First-principles data

Calculations on VNb2GeSi5 [I4mm] (under an applied pressure of 9 GPa) with GGA-PBE yield a lattice constant a of 3.201 Å, a lattice constant c of 24.23 Å, a density of 6.019 g/cm³, a mean distance to the nearest neighbour of 2.600 Å, a shortest distance from Si to its first shell of neighbours of 2.546 Å and a longest distance from Si to its first shell of neighbours of 2.807 Å. Measurements on unstrained Ti4AlN3 (P63/mmc) find a = 2.99, c = 23.37 Å and a density of 4.76 g/cm³ (theoretical density from lattice parameters). With GGA-PBEsol, we obtain for Ti4AlN3 [P63/mmc] ((0001) biaxial strain, ε = +0.8%) a lattice constant a of 2.989 Å, a lattice constant c of 23.15 Å, a density of 4.829 g/cm³, a mean distance to the nearest neighbour of 2.172 Å, a shortest distance from Ti to its first shell of neighbours of 2.057 Å and a longest distance from Ti to its first shell of neighbours of 2.126 Å. With GGA-PBEsol, we obtain for SnSi2O6 [C222] ((001) biaxial strain, ε = +1.6%) a lattice constant a of 5.300 Å, a lattice constant b of 9.707 Å, a lattice constant c of 5.746 Å, a density of 3.043 g/cm³, a mean distance to the nearest neighbour of 1.658 Å and a shortest distance from Sn to its first shell of neighbours of 1.931 Å. In experiments on As2Se3 (C2/m), a = 13.37, b = 3.73, c = 9.31 Å (powder, diffraction, on the paper's own axes). In experiments on unstrained As2Se3 (amorphous), the density is 4.62 g/cm³ (bulk glass). Calculations on As2Se3 (diarsenic triselenide) [C2/m] ((100) biaxial strain, ε = +3%) with PBE+D3(BJ) yield a lattice constant a of 13.05 Å, a lattice constant b of 3.861 Å, a lattice constant c of 9.556 Å, a density of 5.380 g/cm³, a mean distance to the nearest neighbour of 2.540 Å and a shortest distance from Se to its first shell of neighbours of 2.455 Å. Measurements on CsBr (Pm-3m) find a = 4.29 Å (CsCl type (B2), 298 K) and a density of 4.44 g/cm³ (cubic). Calculations on CsCl-type caesium bromide with GGA-PBEsol yield a lattice constant a of 4.247 Å, a density of 4.614 g/cm³, a mean distance to the nearest neighbour of 3.678 Å, a shortest distance from Br to its first shell of neighbours of 3.678 Å and a longest distance from Br to its first shell of neighbours of 3.678 Å. Calculations on CaMn3Si7 [R-3c] with GGA-PBE yield a lattice constant a of 7.565 Å and a lattice constant c of 19.52 Å. Calculations on Si2GeO6 [C2] ((010) biaxial strain, ε = -1.6%) with GGA-PBE yield a lattice constant a of 8.665 Å, a lattice constant b of 5.030 Å, a lattice constant c of 5.483 Å, a density of 3.124 g/cm³, a mean distance to the nearest neighbour of 1.644 Å and a shortest distance from O to its first shell of neighbours of 1.627 Å. With GGA-PBE, we obtain for ordered W0.5Mo0.5N [Pnnm] ((001) biaxial strain, ε = -0.8%) a lattice constant a of 4.910 Å, a lattice constant b of 5.703 Å, a lattice constant c of 2.874 Å, a density of 12.70 g/cm³, a mean distance to the nearest neighbour of 2.174 Å and a shortest distance from Mo to its first shell of neighbours of 2.174 Å. With GGA-PBE, we obtain for Sc2VIr5C2 [P4/mbm] a lattice constant a of 9.149 Å and a lattice constant c of 3.222 Å. Calculations on HfZrTi2Si8 [Cm] (+0.8% biaxial strain in the (001) plane) with GGA-PBE yield a lattice constant a of 7.290 Å, a lattice constant b of 7.305 Å, a lattice constant c of 7.283 Å, a density of 5.219 g/cm³, a mean distance to the nearest neighbour of 2.554 Å and a shortest distance from Si to its first shell of neighbours of 2.419 Å. Calculations on AuCuIn [Cmcm] ((001) biaxial strain, ε = +2%) with GGA-PBE yield a lattice constant a of 3.326 Å, a lattice constant b of 14.65 Å, a lattice constant c of 4.422 Å, a density of 11.57 g/cm³, a mean distance to the nearest neighbour of 2.778 Å and a shortest distance from Cu to its first shell of neighbours of 2.750 Å. With GGA-PBEsol, we obtain for NaIn3 [Pm-3m] a lattice constant a of 4.605 Å, a density of 6.250 g/cm³ and a mean distance to the nearest neighbour of 3.256 Å.